First-principles data

Within HSE06, Nb2 O6 Pb1 [C2/m] is found to have a volume of 14.9 Å³/atom. Measurements on Nb2 O6 Pb1 (R3m) find a volume of 13.62 Å³/atom (diffraction).
rock-salt InN (+1% [111] uniaxial strain) was studied in r²SCAN+rVV10, where its volume equals 12.6 Å³/atom. Experiment gives unstrained InN (P63mc) a volume of 15.39 Å³/atom (diffraction).
Au2 Nb1 [I4/mmm] was studied in HSE06, where its volume equals 17.4 Å³/atom. Measurements on Au2 Nb1 (P6/mmm) find a volume of 16.69 Å³/atom (diffraction).
Ag1 Al2 Co2 [C2/m] was studied in SevenNet-0 (machine-learned potential), where its volume equals 14.1 Å³/atom.
Within LDA, Ga2SiSe [I-42d] (+0.5% biaxial strain in the (100) plane) is found to have a volume of 22.7 Å³/atom.
zircon LuVO₄ ((001) plane strained biaxially by +2.4%) was studied in r2SCAN, where its volume equals 13.2 Å³/atom. As measured, unstrained LuVO4 (I41/amd) has a volume of 12.80 Å³/atom (298 K, diffraction).
Within BEEF-vdW, Sc2 Te3 [C2/c] (at p = 4 GPa) is found to have a volume of 28.1 Å³/atom. Experiment gives Sc2 Te3 (Fddd) at ambient pressure a volume of 29.41 Å³/atom (298 K, diffraction).
Within LDA, L12 PtPd₃ [Pm3̄m] ((001) plane strained biaxially by -2%) is found to have a volume of 14.1 Å³/atom.